When hydrogen at an interstitial site in HgIn4Se3 (Pmn21, #31) is calculated with a hydrogen-like model (on r²SCAN+rVV10's band mass) (remark: a hydrogen-like estimate), the defect's deepest level, from the nearer band edge is 0.02 eV and the defect's acceptor level, above the valence-band top is 0.02 eV. When Y2CdGa3Ge (P-3m1) is calculated with r2SCAN, the formation energy is -0.62 eV per atom. When a neutral O vacancy in NiGe(OH)6 (P21) is calculated with r²SCANh, the change of the net moment by a vacancy is 0.00 μB. We ran r2SCAN on Al2Co (Fd-3m, #227) and found that its magnetic moment is 0.00 μB per atom. When AcBO3 (P21/m) is calculated with r2SCAN, the magnetic moment is 0.00 μB per atom. When NiPt2InSb2 (P63/mmc) is calculated with r2SCAN, the magnetic moment is 0.00 μB per atom. When niobium tetratelluride (P4/mcc, #124) is calculated with r²SCAN+rVV10, the density is 6.77 g/cm³, the energy above competing phases is 17 meV/atom, the cohesive energy is 3.69 eV/atom and the states at Fermi level is 0.29 per eV per atom. When 1T'-molybdenum(IV) telluride is calculated with r²SCAN+rVV10, the magnetic moment is 0.00 μB per atom. We ran r²SCAN+rVV10 on InSe6Ta3 (P-62m, #189) and found that its formation energy is -0.84 eV per atom. When chromium tritelluride (P-1, #2) is calculated with r²SCAN+D4, the density is 6.22 g/cm³, the energy above competing phases is 32 meV/atom and the states at Fermi level is 0.14 per eV per atom. Measurements on Mg(OH)2 (P-3m1) find a volume of 8.20 Å³/atom (diffraction). We ran r2SCAN on brucite MDH and found that its volume is 8.0 Å³ per atom. When AsGe15MoSi31Sn16 (P1, #1) is calculated with HSE06, the theoretical band gap is 0.72 eV. We ran HSE06 on BaCu6HgIn6O14 (R-3, #148) and found that its volume is 14.7 Å³ per atom. When TeZr3 (P42/n, #86) is calculated with r2SCAN, the magnetic moment is 0.00 μB per atom. When LaO7TaY2 (Cmcm, #63) is calculated with HSE06, the theoretical band gap is 5.28 eV. We ran r2SCAN on Be2N3P (Cmc21, #36) and found that its magnetic moment is 0.00 μB per atom. When Ta3Te2 (C2/m) is calculated with r²SCAN+rVV10, the formation energy is -0.25 eV per atom. We ran r2SCAN on a single hafnium impurity atom in B4SiTa3 (P-6m2, #187) and found that its heat of solution of Hf on Ta's site is -2.27 eV, its heat of solution of Hf on Ta's site at saturation is 0.02 eV and its change of volume by one atom of Hf on Ta's site is 2.1 Å³. When oxygen-site nitrogen in ordered Hf0.25Zr0.75SnO3 (Pc, #7) is calculated with the study of a defect (r²SCAN+rVV10, against HSE06's band edges), the defect's formation energy in mid-gap, under the growth that favours it is 1.27 eV. When Cu3O6SbZn2 (C2/m, #12) is calculated with evGW0, the theoretical band gap is 1.96 eV. We ran r2SCAN on copper at an interstitial site in Mg2Se8Sn2Zr (P212121, #19) (remark: may include the filling of a band) and found that its binding energy of one added Cu atom is 0.12 eV. We ran HSE06 on ZnZrSn5O13 (C2/m) and found that its volume is 12.6 Å³ per atom. We ran HSE06 on Dy5Mo(BO3)6 (P-1) (remark: 4f levels left out) and found that its theoretical band gap is 4.03 eV. We ran r2SCAN on the (021) surface plane of N2O3Si3 (Cmc21, #36) (remark: may be polar) and found that its surface energy is 2.43 J/m². When rock-salt BaO (Fm-3m) is calculated with an optimally tuned hybrid (PBE-based, with a spin-orbit correction), the theoretical excess of the least direct gap over the band gap, by the optimally tuned hybrid is 0.00 eV. When Bi2O7Ra2 (Imma, #74) is calculated with r²SCAN+rVV10, the volume is 16.9 Å³ per atom. When La6N2SnZn (Fm-3m, #225) is calculated with r2SCAN, the density is 6.54 g/cm³, the energy above competing phases is 5 meV/atom, the cohesive energy is 4.76 eV/atom and the states at Fermi level is 0.41 per eV per atom. When CaK3Mn4O16SrY3 (P-1, #2) is calculated with HSE06, the theoretical band gap is 1.62 eV. When SrCe2O4 (Cmcm) is calculated with r2SCAN, the volume is 16.7 Å³ per atom. When B5GaNi12 (Immm, #71) is calculated with r2SCAN, the formation energy is -0.27 eV per atom. We ran GW (G0W0@HSE06) on RuPt2Sb2As2Te2 (Pbca) (start: HSE06) and found that its theoretical band gap is 0.31 eV. When SeSiTi (P4/nmm, #129) is calculated with r²SCAN+rVV10, the density is 5.28 g/cm³, the energy above competing phases is -11 meV/atom, the cohesive energy is 5.12 eV/atom and the states at Fermi level is 0.13 per eV per atom.